DFT results

CoMnAs2 (Pmn21, no. 31) / SevenNet-0 (machine-learned potential) / atomic volume 14 Å3/atom
ordered AlSb0.75P0.25 (P-43m, no. 215) / PBE+D3(BJ) / atomic volume 27 Å3/atom
ordered InAl0.5Ga0.5O3 (Cm, no. 8) / SevenNet-l3i5 (machine-learned potential) / atomic volume 13 Å3/atom
In2AlP2As (P3m1, no. 156) / PET-OMat-S (machine-learned potential) / atomic volume 25 Å3/atom
zinc blende AlAs (F-43m, no. 216) / PET-MAD-S 1.6 (machine-learned potential) / atomic volume 23 Å3/atom [experiment: volume 22.67 Å³/atom (diffraction)]
InGa2AlSb4 (R3m) / PET-OMat-S (machine-learned potential) / atomic volume 32 Å3/atom
KS (P-62m, no. 189) / DFT (PBE) / atomic volume 31 Å3/atom
ordered CdS0.6Se0.2Te0.2 (R3m, no. 160) / Stillinger-Weber (force field) / atomic volume 27 Å3/atom
L12 La3In (Pm-3m, no. 221) / DFT (r2SCAN) / atomic volume 33 Å3/atom [experiment: volume 32.88 Å³/atom (diffraction)]
Zr2Si (I4/mcm, no. 140) / DFT (PBEsol) / atomic volume 19 Å3/atom [experiment: volume 19.39 Å³/atom (diffraction)]
ordered Al0.5Ga0.5Sb (P-4m2, no. 115) / PBE+D3(BJ) / atomic volume 29 Å3/atom
CoAl (R-3m, no. 166) / DFT (PBE) / atomic volume 12 Å3/atom
GaP (R-3m, no. 166) / DFT (PBE) / atomic volume 21 Å3/atom [experiment: GaP (F-43m): volume 20.24 Å³/atom (diffraction)]
ScNbSi2 (Pmn21, no. 31) / DFT (PBE) / atomic volume 17 Å3/atom
Ta2NbGe6 (C222) / MACE-MPA-0 (machine-learned potential) / atomic volume 16 Å3/atom
LaY3Ta2Nb2O16 (C2, no. 5) / MACE-MPA-0 (machine-learned potential) / atomic volume 13 Å3/atom
ordered W0.5Mo0.5Te2 (Pmma, no. 51) / rev-vdW-DF2 / atomic volume 25 Å3/atom
baddeleyite-type HfO2 / r2SCAN+D3(BJ) / atomic volume 11 Å3/atom [experiment: volume 11.53 Å³/atom (diffraction)]
CuAg3I4 (P-43m, no. 215) / DFT (PBEsol) / atomic volume 32 Å3/atom
LaY (R3m, no. 160) / DFT (PBE) / atomic volume 35 Å3/atom
KNiS2 (C2/c, no. 15) / AM05 / atomic volume 22 Å3/atom
CsTlBi2O4 (C2, no. 5) / DFT (PBE) / atomic volume 26 Å3/atom
Cd2ZnSTe2 (Imm2, no. 44) / MACE-MPA-0 (machine-learned potential) / atomic volume 31 Å3/atom
FeB-type TiSi / DFT (PBE) / atomic volume 15 Å3/atom
KNaTe (F-43m, no. 216) / SCAN / atomic volume 39 Å3/atom [experiment: KNaTe (Pnma): volume 33.78 Å³/atom (diffraction)]
Fe3Co2 (R-3m) / DFT (LDA) / atomic volume 11 Å3/atom
ordered Ba0.5Ca0.5Zr0.5Ti0.5O3 (F-43m, no. 216) / SevenNet-0 (machine-learned potential) / atomic volume 14 Å3/atom
trirutile-type MgTa2O6 / DFT (PBEsol) / atomic volume 11 Å3/atom [experiment: volume 11.38 Å³/atom (diffraction)]
LiGaTe2 (R3m, no. 160) / DFT (PBE) / atomic volume 31 Å3/atom
antiperovskite Ca3NSb / DFT (PBE) / atomic volume 23 Å3/atom [experiment: volume 22.87 Å³/atom (diffraction)]
Si4GeC3 (P-43m) / DFT (PBE) / atomic volume 13 Å3/atom
IrCoNiSi6 (Imm2, no. 44) / DFT (PBEsol) / atomic volume 14 Å3/atom